compound	symmetry	case	functional	result	experiment
Ag1 Ba1 Li3	P2_1/m, No. 11	compare: mixture	GGA-PBEsol	volume calculated with the PBEsol functional 26.18 Å³ per atom; energy of formation ΔE_f (GGA-PBEsol) -0.072 eV/atom; PBEsol max. site moment 0.00 Bohr magnetons	-
Pd1 Sb1 Zr1	Pnma, No. 62	compare: mixture	GGA-PBEsol	volume calculated with the PBEsol functional 19.20 Å³ per atom; energy of formation ΔE_f (GGA-PBEsol) -0.806 eV/atom	volume = 19.17 Å³/atom (diffraction)
Hf1 Mn1 Sb2	P-3m1, No. 164	compare: elements	GGA-PBEsol	volume calculated with the PBEsol functional 21.37 Å³ per atom; energy of formation ΔE_f (GGA-PBEsol) -0.226 eV/atom; PBEsol max. site moment 3.07 Bohr magnetons	-
Hf5Si3	P63/mcm	compare: mixture	GGA-PBEsol	volume calculated with the PBEsol functional 18.00 Å³ per atom; energy of formation ΔE_f (GGA-PBEsol) -0.806 eV/atom	formation enthalpy = -559 kJ/mol (298 K)